First-principles data

Sc3RuIr2Al3 [P-62m]; BLYP; computed band gap 0.00 eV
molybdenum hexafluoride [Im-3m], at 6 GPa; MN15-L; computed band gap 4.96 eV
GeNb2C2Sn [I-4m2]; HSE06; computed band gap 0.00 eV
Na3Mn2BiO6 [C2/m], at 15 GPa; PBE0-1/3; computed band gap 3.75 eV
C5H5Br2N [Pca21]; GW (G₀W₀@r2SCAN); computed band gap 5.17 eV
wurtzite lithium bromide, at 3 GPa; GW (G₀W₀@PBE); computed band gap 7.61 eV; vs experimental value: LiBr (rock salt, Fm-3m) at ambient pressure: band gap = 7.6 eV (mostly low-temperature values)
Fe2Co3In [C2/m]; r2SCAN; computed band gap 0.00 eV
Ni2CuAuTe8 [C2/m]; rev-vdW-DF2; computed band gap 0.00 eV
ScGaNb2O8 [P-1], +4.5% biaxial strain in the (010) plane, other dimensions held; HSE06; computed band gap 4.32 eV
strontium copper tungstate [C2/m]; HSEsol; computed band gap 2.99 eV
ordered Hf0.125Ti0.875O2 [P1]; evGW0@r2SCAN; computed band gap 4.21 eV
MgV2O5 [Cmcm]; LAK; computed band gap 1.45 eV
barium silicofluoride [R-3]; HSE06; computed band gap 9.79 eV
MgCd2Zn3Te6 [Cm], -2.25% biaxial strain in the (010) plane; r2SCANh; computed band gap 1.93 eV
C4H12Br4FeP [F-43m], at 1 GPa; HSE06+D3; computed band gap 3.07 eV
Al2W5 [R-3m]; HISS; computed band gap 0.00 eV
C24H10F24N10Co2 [P-1]; HSE06; computed band gap 4.23 eV
post-perovskite magnesium metagermanate; TASK; computed band gap 4.70 eV; vs experimental value: MgGeO3 (Pbca): optical gap = 5.68 eV (polycrystal, 295 K, diffuse reflectance)
Ge4SeTe3 [Pm], -1.6% uniaxial strain along [100]; evGW0@r2SCAN; computed band gap 0.31 eV
Sr2NiO2Cl2 [I4/mmm], no spin; PBEsol; computed band gap 0.00 eV
GaCuO2 [R-3m], on the lattice of AuCuO2; HISS+SOC; computed band gap 1.62 eV; vs experimental value: unstrained GaCuO2 (delafossite): optical gap = 3.6 eV (direct absorption edge)
Cd4HgS4Te [Cm]; HSE06; computed band gap 0.98 eV
nitrogen [R-3c], at 0.5 GPa; GW (G₀W₀@HSE06) (remark: doubtful: the pseudopotential, basis or grid may have caused an error); computed band gap 13.62 eV; vs experimental value: N2 (Pa-3): optical gap = 8.5 eV (film, 6 K, VUV absorption)
La2YMn4Sn4 [Immm], at 2 GPa; HISS (remark: not the ground state); computed band gap 0.00 eV
barium titanium oxide [Amm2], +3.6% shear strain between [001] and [010]; HISS+SOC; computed band gap 4.39 eV; vs experimental value: BaTiO3 (P4mm): band gap = 3.3 eV (n-type)
Ca8Sn3GeP8 [P1]; r2SCANh; computed band gap 1.10 eV
RbY2TlSe4 [P-6m2], +1% biaxial strain in the (11-20) plane; HSE06; computed band gap 2.53 eV
MnF3 [Pm-3m], spins ferromagnetic; LDA; computed band gap 0.00 eV
InAlAsSb [P4/mmm], on the lattice of InGaAsSb; r2SCAN; computed band gap 0.00 eV
ordered Ba0.5Sr0.5Cl2 [P4/mmm]; HSE06; computed band gap 6.45 eV
8H-ZnS [P63mc], +2.4% biaxial strain in the (11-20) plane; HSE06; computed band gap 3.02 eV; vs experimental value: unstrained ZnS (8H, P63mc): band gap = 3.83 eV
SrAg2GeS2Se2 [P1], -3% biaxial strain in the (010) plane, other dimensions held; GW (G₀W₀@HSE06); computed band gap 1.29 eV